Simulation summary

| formula | symmetry | system | method | remark | result | experiment |
|---|---|---|---|---|---|---|
| In₃Ga₂Al₂As₇ | #119 | - | r2SCAN | - | a 4.137 Å; lattice parameter c 41.11 Å; ρ 5.014 g cm⁻³; average nearest-neighbor distance 2.515 Å | - |
| Ru₃ZnSi₂ | #123 | - | r2SCAN | - | a 2.916 Å; lattice parameter c 8.958 Å; ρ 9.263 g cm⁻³; average nearest-neighbor distance 2.494 Å; average distance from Si to its 8 nearest neighbors 2.499 Å | - |
| Li₂Ta₂SeS₃ | #156 | - | r2SCAN | - | a 3.383 Å; lattice parameter c 13.11 Å; ρ 7.041 g cm⁻³; average nearest-neighbor distance 2.521 Å; shortest Se–neighbor distance in the first coordination shell 2.592 Å; maximum distance from Se to its first-shell neighbors 2.658 Å | - |
| Ba₄GeP | #123 | - | r2SCAN | - | a 5.559 Å; lattice parameter c 7.834 Å; ρ 4.478 g cm⁻³; average nearest-neighbor distance 3.381 Å; average distance from P to its 8 nearest neighbors 3.371 Å | - |
| RbCsMgBrCl₃ | #107 | +3% biaxial strain in the (001) plane | HSE06 | - | a 5.240 Å; lattice parameter c 16.99 Å; ρ 3.054 g cm⁻³; average nearest-neighbor distance 2.827 Å; shortest Mg–neighbor distance in the first coordination shell 2.438 Å; maximum distance from Mg to its first-shell neighbors 2.649 Å | - |
| ScAlN₂ | #129 | at 1.5 GPa | HSE06 | - | a 3.067 Å; lattice parameter c 8.409 Å; ρ 4.196 g cm⁻³; average nearest-neighbor distance 2.001 Å; shortest Al–neighbor distance in the first coordination shell 1.918 Å; maximum distance from Al to its first-shell neighbors 2.169 Å | - |
| Sr2MnSeO6 | I4/m | - | r2SCAN | not the ground state | a 5.498 Å; lattice parameter c 7.806 Å; ρ 5.703 g cm⁻³; average nearest-neighbor distance 2.075 Å; average distance from Sr to its 12 nearest neighbors 2.754 Å | - |
| Ti2ZnN | P63/mmc | -1% biaxial strain in the (0001) plane | r2SCAN | - | a 2.974 Å; lattice parameter c 13.40 Å; ρ 5.663 g cm⁻³; average nearest-neighbor distance 2.245 Å; shortest N–neighbor distance in the first coordination shell 2.060 Å; maximum distance from N to its first-shell neighbors 2.060 Å | - |
| Al3NP2 | P3m1 | - | HSE06 | - | a 3.604 Å; lattice parameter c 8.960 Å; ρ 2.584 g cm⁻³; average nearest-neighbor distance 2.127 Å; shortest P–neighbor distance in the first coordination shell 2.279 Å; maximum distance from P to its first-shell neighbors 2.347 Å | - |
| B1 TlCl | - | - | PBEsol | - | a 6.327 Å; ρ 6.289 g cm⁻³; average nearest-neighbor distance 3.164 Å | density 6.37 g/cm³ (NaCl structure); TlCl (Fm-3m): a = 6.3 Å (film) |
| CdInAlSe₃Te | #1 | +3.6% uniaxial strain along [100] | r2SCAN | - | a 6.099 Å; cell parameter along the b axis 5.892 Å; lattice parameter c 7.070 Å; ρ 4.959 g cm⁻³; average nearest-neighbor distance 2.510 Å; shortest Al–neighbor distance in the first coordination shell 2.409 Å | - |
| B20 RuGe | - | +1% uniaxial strain along [111] | r2SCAN | - | a 4.866 Å; ρ 10.02 g cm⁻³; average nearest-neighbor distance 2.453 Å; shortest Ru–neighbor distance in the first coordination shell 2.449 Å; maximum distance from Ru to its first-shell neighbors 3.000 Å; strain averaged over the two transverse directions -0.231 % | unstrained RuGe (cubic, P213): a = 4.85 Å |
| PdMn₃B₂ | #42 | - | r2SCAN | - | a 4.568 Å; cell parameter along the b axis 7.521 Å; lattice parameter c 7.570 Å; ρ 7.480 g cm⁻³; average nearest-neighbor distance 2.257 Å | - |
| PbGe₅Si₂ | #25 | - | r2SCAN | - | a 4.074 Å; cell parameter along the b axis 8.142 Å; lattice parameter c 5.781 Å; ρ 5.425 g cm⁻³; average nearest-neighbor distance 2.435 Å; average distance from Si to its 4 nearest neighbors 2.467 Å | - |
| MgLaCu₂ | #225 | +2.4% biaxial strain in the (111) plane | r2SCAN | - | a 6.927 Å; ρ 5.812 g cm⁻³; average nearest-neighbor distance 2.803 Å; shortest Mg–neighbor distance in the first coordination shell 2.742 Å; maximum distance from Mg to its first-shell neighbors 3.086 Å; lattice strain Δd/d0 of the (111) planes -2.657 % | - |
| Sn₂SSeTe₂ | #5 | - | PBEsol | - | a 12.84 Å; cell parameter along the b axis 6.249 Å; ρ 5.362 g cm⁻³; average nearest-neighbor distance 2.599 Å; conventional unit-cell parameter β 109.5 ° | - |
| Mn₃FeAl₄ | #123 | - | PBEsol | - | a 2.830 Å; lattice parameter c 12.20 Å; ρ 5.585 g cm⁻³; average nearest-neighbor distance 2.497 Å; shortest Mn–neighbor distance in the first coordination shell 2.538 Å; maximum distance from Mn to its first-shell neighbors 3.123 Å | - |
| MgTiIr2 | Fm-3m | - | r2SCAN | - | a 6.156 Å; ρ 13.00 g cm⁻³; average nearest-neighbor distance 2.666 Å | - |
| GaAl₄N₅ | #87 | at 8 GPa | r2SCAN | - | a 6.386 Å; lattice parameter c 4.036 Å; ρ 4.997 g cm⁻³; average nearest-neighbor distance 1.991 Å; shortest Ga–neighbor distance in the first coordination shell 2.018 Å; maximum distance from Ga to its first-shell neighbors 2.062 Å | - |
| GaBP₂ | #160 | - | r2SCAN+D3(BJ) | - | a 3.511 Å; lattice parameter c 17.55 Å; ρ 3.790 g cm⁻³; average nearest-neighbor distance 2.067 Å; shortest P–neighbor distance in the first coordination shell 1.955 Å; maximum distance from P to its first-shell neighbors 2.326 Å | - |
| SnBrI₃ | #4 | at 2 GPa | rVV10 | - | a 6.818 Å; cell parameter along the b axis 6.719 Å; lattice parameter c 8.150 Å; ρ 5.153 g cm⁻³; average nearest-neighbor distance 2.641 Å; shortest Br–neighbor distance in the first coordination shell 2.518 Å | - |
| La₂YAlO₆ | #148 | - | r2SCAN | - | a 5.755 Å; lattice parameter c 13.64 Å; ρ 6.236 g cm⁻³; average nearest-neighbor distance 2.050 Å | - |
| Mg₂Cd₂SSe₃ | #156 | +1% biaxial strain in the (11-20) plane | r2SCAN | - | a 4.258 Å; lattice parameter c 13.86 Å; ρ 4.182 g cm⁻³; average nearest-neighbor distance 2.565 Å; shortest Cd–neighbor distance in the first coordination shell 2.575 Å; maximum distance from Cd to its first-shell neighbors 2.670 Å | - |
| Sr5MgS6 | C2/m | - | r2SCAN | - | a 7.254 Å; cell parameter along the b axis 12.57 Å; lattice parameter c 7.244 Å; ρ 3.491 g cm⁻³; average nearest-neighbor distance 2.872 Å; conventional unit-cell parameter β 109.5 ° | - |